Relaxed structures from a DFT study of In on Zn's site in ZnSe (F-43m)

They can include metastable forms, forms that only their symmetry keeps from distorting, and reference structures, such as a clean host or a free molecule. Many lattices were held, and may come from another functional.

A supercell with the defect (1 In, 32 Se and 31 Zn atoms, charge +1), relaxed in r2SCAN:
64
Lattice="0 11.3337 0 -11.3337 0 0 0 0 11.3337" pbc="T T T"
In -0.002 -0.001 0.001
Zn -2.881 2.878 0.036
Zn -5.668 5.665 0.001
Zn -0.001 5.666 0.001
Zn -8.455 8.453 0.036
Zn -5.668 11.332 0.001
Se -4.256 1.419 1.416
Se -7.074 4.26 1.422
Se -1.416 4.26 1.416
Se -9.914 7.078 1.416
Se -4.257 7.076 1.422
Se -7.074 9.918 1.416
Se -9.839 1.495 1.492
Se -1.492 9.842 1.492
Zn -5.667 2.839 2.841
Zn -8.495 5.666 2.841
Zn -2.841 5.665 2.841
Zn -5.668 8.492 2.842
Zn -2.881 0.033 2.881
Zn -0.036 2.879 2.881
Zn -11.301 8.453 2.881
Zn -8.455 11.298 2.881
Se -4.25 4.253 4.25
Se -7.081 7.084 4.25
Se -7.074 1.425 4.257
Se -1.416 1.419 4.256
Se -9.909 4.26 4.257
Se -1.422 7.076 4.257
Se -9.914 9.917 4.256
Se -4.257 9.912 4.258
Zn -8.495 2.838 5.669
Zn -2.841 2.838 5.667
Zn -5.669 5.665 5.668
Zn -0.001 5.665 5.668
Zn -8.495 8.492 5.667
Zn -2.841 8.492 5.669
Zn -5.669 11.332 5.668
Zn -0.001 11.332 5.667
Se -9.915 1.419 7.074
Se -4.257 1.425 7.073
Se -7.081 4.253 7.081
Se -1.422 4.26 7.073
Se -9.909 7.076 7.073
Se -4.25 7.084 7.081
Se -7.073 9.912 7.073
Se -1.416 9.918 7.074
Zn -8.455 0.032 8.455
Zn -5.669 2.839 8.496
Zn -11.301 2.879 8.454
Zn -8.495 5.665 8.495
Zn -2.841 5.666 8.496
Zn -5.667 8.492 8.495
Zn -0.036 8.453 8.455
Zn -2.881 11.298 8.454
Se -1.492 1.495 9.838
Se -9.839 9.842 9.839
Se -7.075 1.419 9.914
Se -9.915 4.259 9.914
Se -4.257 4.26 9.909
Se -7.074 7.076 9.909
Se -1.416 7.078 9.914
Se -4.256 9.918 9.914
Zn -8.455 2.878 11.301
Zn -2.881 8.453 11.3

A supercell with the defect (1 In, 108 Se and 107 Zn atoms, charge +1), relaxed in r2SCAN:
216
Lattice="0 17.0006 0 -17.0006 0 0 0 0 17.0006" pbc="T T T"
Zn -11.317 0 0
Zn -5.684 0 0
In -0.002 -0.001 0.001
Zn -8.5 2.838 0
Zn -2.886 2.887 0.035
Zn -5.679 5.679 0.003
Zn 0 5.685 0
Zn -14.162 8.5 0
Zn -8.5 8.5 0
Zn -2.839 8.5 0
Zn -11.322 11.322 0.003
Zn 0 11.316 0
Zn -14.115 14.114 0.035
Zn -8.5 14.162 0
Se -9.914 1.418 1.417
Se -4.261 1.418 1.418
Se -12.736 4.265 1.424
Se -7.086 4.253 1.416
Se -1.418 4.262 1.418
Se -15.582 7.087 1.418
Se -9.913 7.087 1.419
Se -4.253 7.086 1.417
Se -12.748 9.915 1.416
Se -7.087 9.913 1.419
Se -1.418 9.914 1.418
Se -15.582 12.739 1.418
Se -9.915 12.748 1.417
Se -4.265 12.736 1.425
Se -12.739 15.582 1.418
Se -7.086 15.583 1.418
Se -15.506 1.495 1.493
Se -1.496 15.505 1.496
Zn -8.5 0 2.838
Zn -11.321 2.837 2.836
Zn -5.681 2.843 2.844
Zn -14.164 5.68 2.837
Zn -8.5 5.671 2.836
Zn -2.844 5.68 2.844
Zn -11.33 8.5 2.836
Zn -5.671 8.5 2.836
Zn 0 8.5 2.838
Zn -14.157 11.32 2.844
Zn -8.501 11.329 2.836
Zn -2.837 11.32 2.837
Zn -11.32 14.157 2.844
Zn -5.68 14.163 2.837
Zn -2.887 0.035 2.888
Zn -0.035 2.887 2.887
Zn -16.966 14.113 2.887
Zn -14.115 16.966 2.886
Se -12.736 1.425 4.264
Se -7.086 1.417 4.253
Se -1.418 1.418 4.262
Se -15.575 4.265 4.264
Se -9.914 4.253 4.253
Se -4.251 4.251 4.251
Se -12.747 7.087 4.253
Se -7.084 7.084 4.252
Se -1.417 7.086 4.253
Se -15.584 9.915 4.253
Se -9.917 9.917 4.252
Se -4.253 9.914 4.253
Se -12.749 12.749 4.251
Se -7.087 12.748 4.253
Se -1.425 12.736 4.265
Se -15.582 15.582 4.261
Se -9.915 15.584 4.253
Se -4.265 15.575 4.265
Zn -5.679 0.003 5.679
Zn 0 0 5.685
Zn -14.164 2.837 5.68
Zn -8.5 2.836 5.671
Zn -2.844 2.844 5.681
Zn -11.332 5.669 5.669
Zn -5.67 5.67 5.67
Zn -0.003 5.679 5.678
Zn -14.164 8.5 5.671
Zn -8.5 8.5 5.67
Zn -2.836 8.5 5.671
Zn -16.998 11.322 5.679
Zn -11.331 11.33 5.67
Zn -5.669 11.331 5.669
Zn -14.157 14.156 5.68
Zn -8.501 14.164 5.671
Zn -2.837 14.163 5.68
Zn -11.322 16.998 5.678
Se -15.582 1.418 7.086
Se -9.913 1.419 7.087
Se -4.253 1.417 7.086
Se -12.747 4.253 7.086
Se -7.084 4.252 7.084
Se -1.416 4.253 7.085
Se -15.581 7.087 7.087
Se -9.916 7.084 7.084
Se -4.252 7.084 7.084
Se -12.749 9.917 7.084
Se -7.084 9.917 7.084
Se -1.419 9.914 7.087
Se -15.584 12.748 7.086
Se -9.917 12.749 7.084
Se -4.253 12.748 7.087
Se -12.748 15.584 7.085
Se -7.087 15.582 7.087
Se -1.418 15.583 7.087
Zn -14.162 0 8.5
Zn -8.5 0 8.5
Zn -2.839 0 8.501
Zn -11.329 2.836 8.5
Zn -5.671 2.836 8.5
Zn 0 2.838 8.5
Zn -14.164 5.671 8.5
Zn -8.5 5.669 8.5
Zn -2.836 5.671 8.5
Zn -11.331 8.5 8.5
Zn -5.669 8.5 8.5
Zn 0 8.5 8.5
Zn -14.164 11.329 8.5
Zn -8.5 11.331 8.5
Zn -2.836 11.329 8.501
Zn -11.33 14.165 8.5
Zn -5.671 14.164 8.501
Zn 0 14.162 8.5
Se -12.747 1.417 9.915
Se -7.087 1.419 9.913
Se -1.418 1.418 9.913
Se -15.584 4.253 9.915
Se -9.916 4.252 9.916
Se -4.253 4.253 9.914
Se -12.748 7.084 9.916
Se -7.084 7.084 9.916
Se -1.419 7.087 9.913
Se -15.581 9.914 9.913
Se -9.916 9.917 9.916
Se -4.252 9.917 9.917
Se -12.747 12.748 9.914
Se -7.084 12.749 9.917
Se -1.416 12.748 9.915
Se -15.582 15.583 9.914
Se -9.913 15.582 9.913
Se -4.253 15.584 9.915
Zn -11.322 0.003 11.322
Zn 0 0 11.316
Zn -14.156 2.844 11.32
Zn -8.5 2.836 11.329
Zn -2.837 2.837 11.321
Zn -16.998 5.679 11.322
Zn -11.33 5.67 11.33
Zn -5.669 5.669 11.331
Zn -14.164 8.5 11.329
Zn -8.5 8.5 11.331
Zn -2.836 8.5 11.329
Zn -11.332 11.332 11.331
Zn -5.67 11.33 11.331
Zn -0.003 11.322 11.322
Zn -14.164 14.164 11.321
Zn -8.5 14.164 11.33
Zn -2.844 14.156 11.321
Zn -5.679 16.998 11.322
Se -15.582 1.419 12.738
Se -9.914 1.417 12.748
Se -4.264 1.425 12.736
Se -12.749 4.252 12.749
Se -7.086 4.253 12.747
Se -1.425 4.265 12.736
Se -15.583 7.086 12.747
Se -9.916 7.084 12.749
Se -4.253 7.087 12.747
Se -12.747 9.914 12.747
Se -7.084 9.917 12.749
Se -1.416 9.915 12.748
Se -15.575 12.737 12.736
Se -9.914 12.748 12.748
Se -4.252 12.749 12.749
Se -12.736 15.576 12.736
Se -7.086 15.584 12.748
Se -1.418 15.582 12.739
Zn -14.114 0.036 14.114
Zn -16.965 2.887 14.114
Zn -0.035 14.114 14.114
Zn -2.887 16.966 14.114
Zn -8.5 0 14.163
Zn -11.32 2.844 14.157
Zn -5.68 2.837 14.164
Zn -14.157 5.681 14.157
Zn -8.5 5.671 14.165
Zn -2.837 5.68 14.164
Zn -11.329 8.5 14.165
Zn -5.671 8.5 14.165
Zn 0 8.5 14.163
Zn -14.164 11.321 14.164
Zn -8.5 11.329 14.165
Zn -2.844 11.32 14.157
Zn -11.321 14.164 14.164
Zn -5.681 14.157 14.157
Se -1.494 1.495 15.505
Se -15.506 15.507 15.505
Se -12.739 1.419 15.582
Se -7.086 1.418 15.583
Se -15.582 4.262 15.582
Se -9.915 4.253 15.584
Se -4.264 4.265 15.575
Se -12.747 7.086 15.584
Se -7.087 7.087 15.582
Se -1.418 7.087 15.583
Se -15.582 9.914 15.583
Se -9.913 9.914 15.582
Se -4.253 9.915 15.584
Se -12.736 12.737 15.576
Se -7.086 12.748 15.584
Se -1.418 12.739 15.582
Se -9.914 15.583 15.583
Se -4.261 15.582 15.582
Zn -14.114 2.887 16.965
Zn -11.322 5.679 16.998
Zn -5.679 11.322 16.998
Zn -2.887 14.113 16.965

A supercell with the defect (1 In, 32 Se and 31 Zn atoms, charge +1), relaxed in HSE06 with r2SCAN's correction to the forces for the k-mesh:
64
Lattice="0 11.401 0 -11.401 0 0 0 0 11.401" pbc="T T T"
In 0 0.002 -0.001
Zn -2.897 2.895 0.036
Zn -5.702 5.699 0.001
Zn -0.001 5.7 0.001
Zn -8.506 8.505 0.036
Zn -5.701 11.4 0.001
Se -4.281 1.427 1.425
Se -7.117 4.284 1.43
Se -1.425 4.285 1.425
Se -9.974 7.12 1.425
Se -4.281 7.12 1.429
Se -7.116 9.976 1.425
Se -9.907 1.494 1.493
Se -1.489 9.912 1.489
Zn -2.896 0.032 2.895
Zn -5.7 2.856 2.858
Zn -0.036 2.895 2.897
Zn -8.545 5.701 2.858
Zn -2.858 5.7 2.858
Zn -11.369 8.506 2.895
Zn -5.701 8.543 2.858
Zn -8.506 11.365 2.897
Se -7.117 1.433 4.282
Se -1.425 1.427 4.281
Se -9.968 4.284 4.282
Se -4.275 4.278 4.275
Se -7.123 7.126 4.275
Se -1.429 7.12 4.281
Se -9.974 9.976 4.281
Se -4.281 9.972 4.281
Zn -8.546 2.855 5.703
Zn -2.858 2.856 5.7
Zn -5.703 5.698 5.702
Zn -0.001 5.699 5.702
Zn -8.545 8.543 5.7
Zn -2.858 8.543 5.701
Zn -5.702 11.4 5.702
Zn -0.001 11.4 5.701
Se -9.975 1.426 7.118
Se -4.282 1.433 7.117
Se -7.124 4.277 7.124
Se -1.43 4.284 7.117
Se -9.968 7.119 7.117
Se -4.275 7.125 7.123
Se -7.117 9.971 7.117
Se -1.425 9.976 7.116
Zn -8.507 0.032 8.507
Zn -11.369 2.894 8.507
Zn -5.703 2.855 8.546
Zn -8.546 5.698 8.546
Zn -2.858 5.701 8.545
Zn -5.701 8.543 8.545
Zn -0.036 8.505 8.506
Zn -2.897 11.365 8.506
Se -1.493 1.494 9.907
Se -9.908 9.909 9.908
Se -7.118 1.426 9.974
Se -9.975 4.283 9.974
Se -4.282 4.284 9.968
Se -7.117 7.119 9.968
Se -1.425 7.12 9.974
Se -4.281 9.976 9.974
Zn -8.507 2.894 11.369
Zn -2.896 8.505 11.369

A supercell with the defect (1 In, 32 Se and 31 Zn atoms, charge +1), relaxed in PBEsol with r2SCAN's correction to the forces for the k-mesh:
64
Lattice="0 11.2805 0 -11.2805 0 0 0 0 11.2805" pbc="T T T"
Zn -2.866 2.865 0.034
Zn -5.642 5.638 0.001
Zn -0.001 5.64 0.001
Zn -8.416 8.415 0.034
Zn -5.64 11.279 0.001
In -0.004 11.279 0.003
Se -4.236 1.412 1.409
Se -7.04 4.241 1.416
Se -1.409 4.241 1.409
Se -9.868 7.045 1.409
Se -4.239 7.041 1.417
Se -7.04 9.871 1.409
Se -9.787 1.493 1.488
Se -1.492 9.789 1.492
Zn -5.64 2.825 2.827
Zn -8.455 5.641 2.827
Zn -2.829 5.637 2.828
Zn -5.643 8.452 2.828
Zn -2.868 0.031 2.868
Zn -0.034 2.865 2.866
Zn -11.249 8.413 2.868
Zn -8.416 11.246 2.866
Se -7.04 1.419 4.237
Se -1.409 1.412 4.236
Se -9.861 4.241 4.238
Se -4.231 4.232 4.23
Se -7.048 7.05 4.231
Se -1.417 7.042 4.239
Se -9.868 9.871 4.236
Se -4.239 9.864 4.239
Zn -5.642 -0.001 5.642
Zn -8.455 2.825 5.642
Zn -2.827 2.825 5.64
Zn -5.643 5.638 5.642
Zn -0.001 5.639 5.642
Zn -8.455 8.453 5.64
Zn -2.829 8.452 5.644
Zn -0.001 11.279 5.641
Se -9.868 1.413 7.04
Se -4.238 1.419 7.039
Se -7.048 4.233 7.048
Se -1.416 4.241 7.04
Se -9.861 7.043 7.039
Se -4.231 7.05 7.048
Se -7.04 9.865 7.04
Se -1.409 9.871 7.04
Zn -8.417 0.033 8.417
Zn -11.247 2.865 8.416
Zn -0.034 8.415 8.416
Zn -2.866 11.246 8.416
Zn -5.642 2.825 8.455
Zn -8.455 5.638 8.455
Zn -2.827 5.641 8.455
Zn -5.64 8.453 8.455
Se -1.489 1.494 9.786
Se -9.788 9.793 9.788
Se -7.04 1.413 9.868
Se -9.868 4.241 9.868
Se -4.237 4.241 9.861
Se -7.039 7.043 9.861
Se -1.41 7.045 9.868
Se -4.236 9.871 9.868
Zn -8.416 2.864 11.247
Zn -2.868 8.412 11.25
